C₈H₇Cl₄N₂O₂ (space group P2₁/m, no. 11), at 4.5 GPa / r2SCAN+D3(BJ) / volume 10 Å³ per atom; vs experiment: C8H7Cl4N2O2 (P21/m) at ambient pressure: volume = 11.99 Å³/atom (100 K, diffraction)
Bi₅InHg₂ (space group Cm, no. 8) / LDA (remark: doubtful: it relaxed to a cell whose proportions differ from the given one's by over 8%) / volume 28 Å³ per atom
SnGe3Si6 (space group Imm2) / GGA-PBEsol / volume 22 Å³ per atom
WTa₁₁ (space group Cmmm, no. 65), +3% biaxial strain in the (001) plane / r²SCAN / volume 18 Å³ per atom
Cd₃PbS₃Se (space group R3m, no. 160), at 4 GPa / N12 / volume 26 Å³ per atom
AuCuIn2Bi4 (space group P3m1) / r²SCAN / volume 28 Å³ per atom
rock-salt hafnium nitride / vdW-DF / volume 12 Å³ per atom; vs experiment: volume = 11.53 Å³/atom (diffraction)
Bi₄SnS₇ (space group Cm, no. 8), -4.5% uniaxial strain along [100] / SevenNet-0 (machine-learned potential) / volume 27 Å³ per atom
Ag₄FeHf₅ (space group P4/mmm, no. 123) / MACE-MPA-0 (machine-learned potential) / volume 19 Å³ per atom
PdNiBe₂O₆ (space group R3, no. 146) / HSE06 / volume 9 Å³ per atom
Al₅Co₃PtIr (space group P4mm, no. 99) / r²SCAN / volume 12 Å³ per atom
oxygen (space group I4/mmm, no. 139) / rev-vdW-DF2 / volume 11 Å³ per atom